PET-OMAD-S (machine-learned potential) run on MgGeN2 (space group P3m1) finished: arithmetic mean of the Voigt and Reuss shear moduli = 63.09 GPa, Hill Young's modulus E_H = 164.0 GPa, elastic tensor component C11 = 233.3 GPa, elastic tensor component C12 = 110.1 GPa, elastic tensor component C13 = 59.52 GPa, elastic tensor component C33 = 302.7 GPa
DFT-LDA run on PtPbS₄ (space group P3̄m1), same cell size and shape as SnPtS₄ finished: calculated band-gap energy = 0.00 eV
SevenNet-l3i5 (machine-learned potential) run on LiInO (space group P4/mmm) finished: elastic tensor component C44 = 37.44 GPa
r²SCAN run on Ga₂PAs (space group Pmn2₁), same cell size and shape as In₂PAs finished: bulk modulus = 17 GPa
GGA-PBEsol run on Sr2FeVO6 (space group P4/mmm), at 8 GPa finished: atomic volume = 10.6 Å3/atom
GGA-PBE run on PdPtSi₂ (space group Pmn2₁) finished: a-axis lattice constant = 3.580 Å, lattice parameter b = 5.620 Å, c lattice constant = 6.049 Å, crystallographic density D_x = 9.761 g/cm3, avg. NN distance r_NN = 2.443 Å
GGA-PBE run on CoMnF₄ (space group Cmm2), uniaxial [010] strain of -0.8% finished: a-axis lattice constant = 6.826 Å, lattice parameter b = 6.781 Å, c lattice constant = 3.288 Å, crystallographic density D_x = 4.144 g/cm3, avg. NN distance r_NN = 2.059 Å, min. Mn–1NN distance = 2.102 Å
vdW-DF-cx run on Ge2Sc2Te5 (space group P-3m1), P-3m1 order with 0% unlike pairs finished: formation energy from the elements = -0.67 eV/atom
MACE-MPA-0 (machine-learned potential) run on PbFCl-type lanthanum oxychloride finished: atomic volume = 19.6 Å3/atom [lab value: volume 19.47 Å³/atom (293 K, diffraction)]
revTPSS run on AgInS2 (space group Aem2) finished: calculated band-gap energy = 0.00 eV [lab value: AgInS2 (chalcopyrite, I-42d): band gap 1.87 eV (300 K)]
PW91 run on Al₂In₂AuCo (space group R3̄m) finished: calculated band-gap energy = 0.00 eV
r²SCAN run on LaScO3 (space group P3m1) finished: electron effective mass = 1.01 mₑ
rSCAN run on TiZrSrBaO₆ (space group Pmm2), +4.5% biaxial strain parallel to (001), zero out-of-plane strain finished: calculated band-gap energy = 2.65 eV
MACE-MPA-0 (machine-learned potential) run on Mg₃Sn₂As₂O₂ (space group I4/mmm) finished: atomic volume = 18.2 Å3/atom
PET-OMat-S (machine-learned potential) run on Mg₃SSeTe (space group P3m1) finished: atomic volume = 27.9 Å3/atom
PET-OMAD-S (machine-learned potential) run on MoTa₂HfC₄ (space group Pmm2) finished: bulk modulus = 288 GPa
GGA-PBE run on cobalt antimony sulfide (space group P2₁3), -1.5% strain along [001], no Poisson relaxation finished: electron effective mass = 3.11 mₑ
PET-OMat-S (machine-learned potential) run on Zr₅CN₄ (space group R3̄m), -0.8% equibiaxial strain in (101̄0) finished: strain energy E_s = 2.166 meV/atom, mean in-plane stress σ_∥ (positive = tensile) = -3.554 GPa
GGA-PBE run on lead sulfide (space group Fm3̄m), same cell size and shape as BaS finished: electron effective mass = 0.20 mₑ [lab value: unstrained PbS (halite, Fm-3m): electron mass 0.16 m_e]
PET-OMat-S (machine-learned potential) run on Al₃Ni₃MoTi (space group R3m) finished: arithmetic mean of the Voigt and Reuss shear moduli = 48.31 GPa, Hill Young's modulus E_H = 131.0 GPa, elastic tensor component C11 = 240.5 GPa, elastic tensor component C12 = 137.4 GPa, elastic tensor component C13 = 86.69 GPa, elastic tensor component C33 = 259.0 GPa
GGA-PBE run on YSeH (space group P6̄m2), +0.5% equibiaxial strain in (0001) finished: electron effective mass = 0.27 mₑ
DFT-LDA run on Ge₄S₂SeTe (space group Pm) finished: atomic volume = 21.4 Å3/atom
GGA-PBEsol run on NbVSe₄, two-dimensional (2D) nanosheet (remark: doubtful) finished: electron work function = 5.52 eV
HSE06@PBE run on Hf₂CaBaO₆ (space group P4/mmm) finished: calculated band-gap energy = 5.44 eV